Computed values

According to r2SCAN, the lead titanium oxide PbTiO3 (P2_1/m) has a lattice constant a of 6.208 Å, a lattice constant b of 3.847 Å, a lattice constant c of 6.686 Å, a density of 6.569 g/cm³, a mean distance to the nearest neighbour of 1.920 Å and a β of the conventional cell of 106.3 °. When PbTiO3 (tetragonal, P4mm) is measured, the density is 7.94 g/cm³ (calculated from crystal structure). At the r²SCAN+D3(BJ) level, 2H-NbS2 ((0001) biaxial strain, ε = -1.2%) shows a lattice constant a of 3.293 Å, a lattice constant c of 12.00 Å, a density of 4.627 g/cm³, a mean distance to the nearest neighbour of 2.462 Å, a shortest distance from Nb to its first shell of neighbours of 2.462 Å and a longest distance from Nb to its first shell of neighbours of 2.462 Å. Experiment gives unstrained NbS2 (P63/mmc) a = 3.33, c = 11.95 Å (X-ray diffraction). Experiment gives unstrained NbS2 (hexagonal, P63/mmc) a density of 4.41 g/cm³.